Computed values

Task: estimate the DFT (PBE) result for tetragonal Mn1 O2 Pt1 in P4/mmm.
Answer: mass per unit volume 9.976 g/cm^3, average nearest-neighbor distance ⟨dNN⟩ 2.267 Å, unit cell dimension a 3.205 Å, lattice parameter c 4.569 Å and mean bond length between the Pt site and its 6 nearest neighbours 2.273 Å

Q: What does DFT (r2SCAN) give for RbAu4Ga6 in P-6m2?
A: The mass per unit volume is 9.986 g/cm^3, the average nearest-neighbor distance ⟨dNN⟩ is 2.752 Å, the unit cell dimension a is 7.677 Å, the lattice parameter c is 4.208 Å and the mean radius of the first coordination shell around the gallium site is 2.879 Å.

Task: estimate the DFT (PBE) result for Cu2GaAlO4 in P2/m.
Answer: mass per unit volume 5.507 g/cm^3, average nearest-neighbor distance ⟨dNN⟩ 1.900 Å, unit cell dimension a 5.124 Å, cell length b 2.949 Å, lattice parameter c 5.990 Å and angle between the a and c axes of the conventional cell 106.5 degrees

Task: estimate the DFT (PBE) result for rhombohedral B2 In1 P3 in R3.
Answer: mass per unit volume 3.919 g/cm^3, average nearest-neighbor distance ⟨dNN⟩ 2.078 Å, unit cell dimension a 6.106 Å, lattice parameter c 18.06 Å and mean bond length between the B site and its 4 nearest neighbours 2.089 Å

Task: estimate the DFT (r2SCAN) result for orthorhombic Cs2 Mn1 S2 in Ibam.
Answer: mass per unit volume 3.820 g/cm^3, average nearest-neighbor distance ⟨dNN⟩ 2.898 Å, unit cell dimension a 7.364 Å, cell length b 13.95 Å, lattice parameter c 6.516 Å and mean bond length between the S site and its 2 nearest neighbours 2.457 Å
Measurements on it find a = 7.589, b = 13.781, c = 6.414 Å (diffraction, on the paper's own axes).

Q: What does DFT (PBEsol) give for VNbO4 in Cmmm (spins alternating (001) planes)?
A: The mass per unit volume is 5.360 g/cm^3 and the average nearest-neighbor distance ⟨dNN⟩ is 1.966 Å.

Task: estimate the DFT (r2SCAN) result for Ti2GeO6 in C2.
Answer: mass per unit volume 2.975 g/cm^3, average nearest-neighbor distance ⟨dNN⟩ 1.772 Å, unit cell dimension a 9.029 Å, cell length b 5.585 Å, lattice parameter c 5.864 Å and angle between the a and c axes of the conventional cell 93.58 degrees

Task: estimate the DFT (PBE) result for tetragonal Ge1 Hf1 Se8 Zr2 in P4̄2m.
Answer: mass per unit volume 6.284 g/cm^3, average nearest-neighbor distance ⟨dNN⟩ 2.592 Å, unit cell dimension a 6.580 Å, lattice parameter c 6.502 Å and mean radius of the first coordination shell around the selenium site 2.644 Å

Q: What does DFT (PBEsol) give for cubic SrTiO3 in Pm-3m (+1% biaxial strain in the (001) plane)?
A: The mass per unit volume is 5.080 g/cm^3, the average nearest-neighbor distance ⟨dNN⟩ is 2.114 Å, the smallest first-neighbour distance of strontium is 2.761 Å, the maximum distance from Sr to its first-shell neighbors is 2.782 Å and the out-of-plane strain normal to (001) is -0.572 %.
As measured, unstrained SrTiO3 (cubic, Pm-3m) has a density of 5.1 g/cm³ (298 K).

Task: estimate the DFT (r2SCAN) result for hexagonal cesium in P6₃/mmc.
Answer: mass per unit volume 1.782 g/cm^3, average nearest-neighbor distance ⟨dNN⟩ 5.579 Å, unit cell dimension a 5.610 Å, lattice parameter c 9.084 Å and shortest Cs–X distance (X any atom) 5.579 Å
As measured, Cs (Im-3m) has a density of 1.87 g/cm³ (293 K).

Q: What does rVV10 give for monoclinic Cd1 Se3 Si1 in Cm (P = 1.5 GPa)?
A: The mass per unit volume is 5.101 g/cm^3, the average nearest-neighbor distance ⟨dNN⟩ is 2.448 Å and the mean radius of the first coordination shell around the cadmium site is 2.807 Å.

Q: What does DFT (PBE) give for tetragonal K1 Nb2 O6 Y1 in P4/mmm?
A: The mass per unit volume is 5.218 g/cm^3, the average nearest-neighbor distance ⟨dNN⟩ is 2.161 Å, the unit cell dimension a is 4.045 Å, the lattice parameter c is 7.970 Å and the mean bond length between the Nb site and its 6 nearest neighbours is 2.019 Å.

Task: estimate the DFT (PBE) result for rhombohedral As5 Ga7 N2 in R3m.
Answer: mass per unit volume 5.216 g/cm^3, average nearest-neighbor distance ⟨dNN⟩ 2.267 Å, unit cell dimension a 3.852 Å, lattice parameter c 66.18 Å and mean bond length between the N site and its 4 nearest neighbours 2.201 Å

Task: estimate the DFT (PBE) result for hexagonal Cs2 N2 O1 Zn3 in P6/mmm.
Answer: mass per unit volume 3.454 g/cm^3, average nearest-neighbor distance ⟨dNN⟩ 2.478 Å, unit cell dimension a 6.246 Å, lattice parameter c 7.200 Å and mean bond length between the O site and its 6 nearest neighbours 3.606 Å

Q: What does DFT (PBEsol) give for monoclinic In2 P3 in C2/m?
A: The mass per unit volume is 4.740 g/cm^3, the average nearest-neighbor distance ⟨dNN⟩ is 2.400 Å, the unit cell dimension a is 5.837 Å, the cell length b is 17.26 Å, the lattice parameter c is 4.661 Å and the angle between the a and c axes of the conventional cell is 105.8 degrees.

Task: estimate the DFT (PBE) result for orthorhombic Al4 As1 Sb3 in Amm2.
Answer: mass per unit volume 3.990 g/cm^3, average nearest-neighbor distance ⟨dNN⟩ 2.599 Å, unit cell dimension a 4.322 Å, cell length b 8.644 Å, lattice parameter c 12.21 Å and mean bond length between the Sb site and its 4 nearest neighbours 2.677 Å